Computed values

Calculations on InScN2 (R-3m, #166) (at 2 GPa) with HSE yield a calculated E_g (direct) of 3.884 eV.
With PBE+D3(BJ), we obtain for In5PAs4 (I-4, #82) (+2% biaxial strain in the (001) plane) a calculated VBM–CBM gap of 0.00 eV.
Calculations on Mo3ReS8 (P-6m2) (at 2 GPa) with PBE+D3(BJ) yield an average DOS within approximately ±0.4 eV of the Fermi level of 0.250 states/eV per atom.
With GGA-PBEsol, we obtain for Nb2Ta2HfN5 (I4mm, #107) (+1.5% biaxial strain in the (001) plane) an average in-plane normal stress (+ tensile, − compressive) of 11.08 GPa.
Experiment gives Ga2O3 (corundum, R-3c) a highest zone-centre phonon of 686.7 cm⁻¹ (film, Raman scattering). Calculations on corundum-type gallium oxide with GGA-PBE (remark: without LO-TO splitting) yield an ω_max(Γ) of 643 cm^-1.
Measurements on SrZrO3 (Pnma) find a volume of 13.79 Å³/atom (diffraction). With vdW-DF-C09, we obtain for SrZrO3 (strontium zirconate) (Pnma, #62) a volume per atom of 13.8 Å^3/atom.
With GGA-PBEsol, we obtain for Sn2Ag3Li3 (Pmm2, #25) (+2% biaxial strain in the (001) plane) an average DOS within approximately ±0.2 eV of the Fermi level of 0.252 states/eV per atom, a total energy per atom referenced to zero strain of 3.983 meV per atom and an average in-plane normal stress (+ tensile, − compressive) of 1.958 GPa.
Calculations on Ti3ZrO8 (C222, #21) (+3% uniaxial strain along [001]) with PET-OMat-S (machine-learned potential) yield a total energy per atom referenced to zero strain of 4.967 meV per atom and a uniaxial stress (tension positive) of 4.385 GPa.
With GGA-PBEsol, we obtain for Ca2H3PO6 (P-62m, #189) an electron effective mass m* of 0.50 mₑ.
With GGA-PBEsol, we obtain for VWO5 (I4mm) (at 1.5 GPa) a volume per atom of 16.3 Å^3/atom.
Calculations on InKClBr (P4mm, #99) with MACE-MPA-0 (machine-learned potential) yield a volume per atom of 30.9 Å^3/atom.
Experiment gives unstrained AlTa3C2 (P63/mmc) a volume of 13.18 Å³/atom (293 K, diffraction). With PET-MAD-S 1.6 (machine-learned potential), we obtain for AlTa3C2 MAX phase (+1% uniaxial strain along [1-100]) a volume per atom of 13.2 Å^3/atom.